Simulation summary

Calculations on lead incorporated on the lithium sublattice (Pb_Li) in trirutile lithium hexafluorogermanate (1 in 8) with r²SCAN yield a lattice constant a of 4.805 Å, a lattice constant c of 9.326 Å, a mean distance from the doped site to its 6 nearest neighbours of 2.469 Å and a change in volume per atom of 17.61 %.
Calculations on sulfur incorporated on the selenium sublattice (S_Se) (site 2 of 2) in ordered Sn3SbTe0.5Se1.5 [P-1, no. 2] (1 in 9) with r²SCAN (remark: doubtful: the cells may differ in a second way, such as a distortion that only some of them made, so their differences needn't come from the stated change) yield a lattice constant a of 4.352 Å, a lattice constant b of 8.534 Å, a lattice constant c of 9.804 Å, a mean distance from the doped site to its 6 nearest neighbours of 3.075 Å and a change in volume per atom of 1.930 %.
Calculations on Sc6PtSn2 [P31m, no. 157] with r²SCAN yield a lattice constant a of 8.021 Å and a lattice constant c of 3.645 Å.
With r²SCAN, we obtain for scandium incorporated on the titanium sublattice (Sc_Ti) in Zr3TiWSi3 [P-6c2, no. 188] (1 in 4) a lattice constant a of 7.773 Å, a lattice constant c of 5.311 Å, a mean distance from the doped site to its 8 nearest neighbours of 2.759 Å and a change in volume per atom of 0.984 %.
Calculations on RaCrS2 [P4/nmm, no. 129] with PBEsol yield a lattice constant a of 4.597 Å and a lattice constant c of 9.097 Å.
With r²SCAN, we obtain for ordered Mg0.8Zn0.2Y [P4/mmm, no. 123] a lattice constant a of 3.730 Å and a lattice constant c of 19.17 Å.
Calculations on sulfur incorporated on the oxygen sublattice (S_O) (site 8 of 9) in calcium metagermanate wollastonite (1 in 18) with HSE06 yield a lattice constant a of 7.432 Å, a lattice constant b of 7.642 Å, a lattice constant c of 8.151 Å, a mean distance from the doped site to its 2 nearest neighbours of 2.220 Å and a change in volume per atom of 1.961 %.
Calculations on manganese incorporated on the cobalt sublattice (Mn_Co) (next to 9 Co and 3 Cu) in Co3Ni2Cu3 [R3m, no. 160] (8.33% Mn) with PBEsol yield a lattice constant a of 2.465 Å, a lattice constant c of 48.99 Å, a mean distance from the doped site to its 12 nearest neighbours of 2.482 Å and a change in volume per atom of 0.313 %.
Calculations on V2B3 [Cmcm, no. 63] with r²SCAN yield a lattice constant a of 3.025 Å, a lattice constant b of 18.35 Å, a lattice constant c of 2.972 Å, a density of 5.408 g/cm³, a mean distance to the nearest neighbour of 1.940 Å and a mean distance from B to its 2 nearest neighbours of 1.740 Å. Experiment gives it a = 3.06, b = 18.429, c = 2.984 Å (diffraction, on the paper's own axes).
With PBEsol, we obtain for Ba2SrIn [P4/mmm, no. 123] a lattice constant a of 4.253 Å and a lattice constant c of 10.21 Å.
With r²SCAN, we obtain for lanthanum incorporated on the strontium sublattice (La_Sr) (next to 12 Al and 4 Sr) in ordered Sr0.75Ca0.25Al2 [P3m1, no. 156] (1 in 9) a lattice constant a of 5.815 Å, a lattice constant c of 9.398 Å, a mean distance from the doped site to its 16 nearest neighbours of 3.430 Å and a change in volume per atom of -0.502 %.
Calculations on mercury incorporated on the gold sublattice (Hg_Au) in AuAgF6 [R-3, no. 148] (1 in 4) with PBEsol yield a lattice constant a of 5.646 Å, a lattice constant c of 14.49 Å, a mean distance from the doped site to its 6 nearest neighbours of 2.197 Å and a change in volume per atom of -0.637 %.
With r²SCAN, we obtain for CrFe2AlC [P4/mmm] a lattice constant a of 3.781 Å and a lattice constant c of 3.913 Å.
With r²SCAN, we obtain for HfHgGa2 [C2/m, no. 12] a lattice constant a of 6.014 Å, a lattice constant b of 6.013 Å, a lattice constant c of 4.006 Å, a density of 11.89 g/cm³, a mean distance to the nearest neighbour of 2.917 Å and a mean distance from Hg to its 12 nearest neighbours of 2.949 Å.
With r²SCAN, we obtain for YTi2Ru3 [P4/mmm, no. 123] a lattice constant a of 3.143 Å, a lattice constant c of 9.754 Å, a density of 8.406 g/cm³, a mean distance to the nearest neighbour of 2.698 Å and a shortest distance between two atoms of 2.638 Å.
Calculations on ordered LaNi2Sb0.5As1.5 [P-4m2, no. 115] with r²SCAN yield a lattice constant a of 4.297 Å and a lattice constant c of 9.655 Å.
Calculations on germanium incorporated on the tin sublattice (Ge_Sn) in ScRuPtSn [I-4m2, no. 119] (1 in 8) with r²SCAN yield a lattice constant a of 4.298 Å, a lattice constant c of 7.180 Å, a mean distance from the doped site to its 12 nearest neighbours of 2.834 Å and a change in volume per atom of -1.055 %.
With r²SCAN, we obtain for potassium incorporated on the strontium sublattice (K_Sr) in brownmillerite-type Sr2In2O5 (25% K) a lattice constant a of 15.86 Å, a lattice constant b of 6.204 Å, a lattice constant c of 5.743 Å, a mean distance from the doped site to its 7 nearest neighbours of 2.798 Å and a change in volume per atom of 0.611 %.
With PBEsol, we obtain for a (110) film of SrTiF6 (strontium fluorotitanate) (about 9 Å thick (on the ordered crystal's own axes)) a lattice constant a of 6.041 Å, a lattice constant b of 8.543 Å, a mean distance to the nearest neighbour of 1.927 Å and a height between the outermost atoms of 8.574 Å.
With r²SCAN, we obtain for manganese incorporated on the tungsten sublattice (Mn_W) in WGa4 [Im-3m, no. 229] (1 in 5) a lattice constant a of 5.780 Å, a mean distance from the doped site to its 8 nearest neighbours of 2.437 Å and a change in volume per atom of -3.315 %.
Calculations on Cu substituting for Au in Ti3Co2Au3 [P-62m] (1 in 9) with r²SCAN yield a lattice constant a of 6.809 Å, a lattice constant c of 2.929 Å, a mean distance from the doped site to its 12 nearest neighbours of 2.778 Å and a change in volume per atom of -1.278 %.
With PBEsol, we obtain for Ti8Ta2C5 [P-1, no. 2] a lattice constant a of 3.057 Å, a lattice constant b of 5.921 Å and a lattice constant c of 11.05 Å.
With r²SCAN, we obtain for Rh substituting for Pt in Sr3ZnPtO6 [R-3c] (1 in 4) a lattice constant a of 9.607 Å, a lattice constant c of 11.20 Å, a mean distance from the doped site to its 6 nearest neighbours of 2.014 Å and a change in volume per atom of -0.272 %.
Calculations on Ba2SrNBi [P4/mmm, no. 123] with r²SCAN yield a lattice constant a of 5.533 Å and a lattice constant c of 5.283 Å.